| Crystal | Space group | Theory | B_0 [GPa] | experiment |
|---|---|---|---|---|
| orthorhombic HfTiNiSi3 | Amm2 | MACE-MPA-0 (machine-learned potential) | 130 | - |
| orthorhombic LaAuSi | Cmcm | DFT-PBEsol | 97 | - |
| Ta5VMo4 | P4/mmm | SevenNet-0 (machine-learned potential) | 230 | - |
| Ca2BiSbO6 | R-3 | HISS | 143 | - |
| monoclinic Sc3Pd2Al2Ga2 | Pm | SevenNet-0 (machine-learned potential) | 97 | - |
| rhombohedral Sr3In3SnGe2H3 | R3 | PET-OMAD-S+D3(BJ) (machine-learned potential) | 46 | - |
| CdSn5Se6 | C2/m | DFT-PBEsol | 56 | - |
| cubic ZrV3Ni8Ga4 | Pm-3m | PET-OMat-S (machine-learned potential) | 175 | - |
| monoclinic Be2Si2As3P | C2 | GAM | 77 | - |
| tetragonal Sr2Pd4CuGa3 | P-4m2 | DFT-PBEsol | 88 | - |
| triclinic Cd4Si3GeP4As4 | P1 | SevenNet-l3i5 (machine-learned potential) | 62 | - |
| Hf3Ti5N8 | R-3m | PET-OMat-S (machine-learned potential) | 262 | - |
| La2CoAuC | P4/mmm | DFT-PBEsol | 104 | - |
| rocksalt CaO | - | DFT (r2SCAN) | 117 | bulk modulus = 111.2 GPa (powder) |
| orthorhombic Fe3InPb2 | Cmmm | DFT (r2SCAN) | 74 | - |
| trigonal Ga3AlB4N8 | P3m1 | DFT-PBEsol | 249 | - |